Computed values

- InAlN2 (space group #156), -0.75% uniaxial strain along [0001]: r²SCAN length of lattice vector a 3.323 angstrom, c lattice constant 10.79 angstrom, calculated density 5.465 g/cm^3, mean NN distance 1.966 angstrom, min. In–1NN distance 2.090 angstrom, longest In–X distance (X = first-shell neighbor) 2.188 angstrom
- strontium monoxide (SrO) (space group #194): r²SCAN (remark: without LO-TO splitting) top zone-centre optical mode 480 cm-1 [measured: SrO (Fm-3m): highest zone-centre phonon = 224 cm⁻¹]
- WFe2 (space group #227): MGGAC calculated VBM–CBM gap 0.00 eV
- ceria (CeO2) (space group Fm-3m), +2.4% uniaxial strain along [110], other dimensions held: GGA-PBEsol strain energy per atom 5.888 meV per atom, uniaxial stress (tension positive) 6.400 GPa
- ZrPd2In (space group #225): HSE12 volume 17.7 A^3/atom
- titanium(IV) selenide (TiSe2) (space group #60), -2.4% biaxial strain in the (001) plane: PET-OMAD-S (machine-learned potential) volume 20.2 A^3/atom [measured: unstrained TiSe2 (P-3m1): volume = 21.60 Å³/atom (diffraction)]
- CsK3Au2Bi2 (space group #6): r²SCAN volume 37.9 A^3/atom
- Mg2SnO4 (space group P-3m1): HSE calculated minimum direct band gap 3.725 eV
- B19 TiAu (space group Pmma), +1% biaxial strain in the (001) plane: MS-PBEl magnetic moment 0.56 μB/atom
- BaHgGa2Al (space group #119): PET-MAD-S 1.6 (machine-learned potential) E_form -0.44 eV/atom
- GaIn3As3Sb (space group #8): GGA-PBEsol bulk modulus B0 55 GPa
- TaSi2C3 (space group #156): DFT-LDA N(E) within ~0.2 eV of EF 0.418 states/eV per atom